Formula	Symmetry	System	Theory	Remark	Static εr	observed
LaScBi2O6	R3	-	PBE	-	43.3	-
MgCdSSe	P3m1	ε_biax = -1.2% in the (10-10) plane	PBE	-	8.6	-
Mg2CdZnS4	I-42m	-	PBE	-	8.1	-
vacancy-ordered double perovskite rubidium hexabromoplatinate(IV)	-	fixed K2PtBr6 cell	PBE	doubtful	7.5	-
TiSi2O6	C2	ε_biax = +1% in the (100) plane	r²SCAN	-	5.4	-
La2O3	P6/mmm	-2% biaxial strain in the (0001) plane	PBEsol	-	17.6	unstrained La2O3 (hexagonal, P-3m1): static permittivity 30
alpha-trilithium nitride	-	+1% strain applied along the [0001] axis	PBEsol	doubtful	10.9	unstrained Li3N (P6/mmm): static permittivity 6 (along c, infrared reflectivity)
thallium monochloride	F-43m	-	PBE	-	6.8	TlCl (Pm-3m): static permittivity 32.2 (293 K, at 1-100 kHz)
ZnTe	F-43m	-4.5% uniaxial strain along [110]	r²SCAN	-	10.3	unstrained ZnTe (cubic, F-43m): static permittivity 10.4 (300 K)
wurtzite AlAs	P63mc	-3% biaxial strain in the (0001) plane	PBEsol	-	11.3	unstrained AlAs (zincblende, F-43m): static permittivity 10.1 (300 K)
ZnSnO3	R32	started as R32	PBEsol	doubtful	14.9	-
molybdenum sulfoselenide	P-3m1	-	PBE+D3(BJ)	-	13.9	-
CdZnSn2O6	R3	-	PBEsol	doubtful	13.7	-
lanthanum orthoarsenate	I4_1/amd	at a pressure of 16 GPa	r²SCAN	-	9.4	-
hafnium(IV) silicate	Cmmm	-	LDA	-	20.7	HfSiO4 (amorphous): static permittivity 11
lead zirconate titanate 50/50	Amm2	-	PBE	-	132.7	PbZr0.5Ti0.5O3 (alloy): static permittivity 625 (bulk ceramic)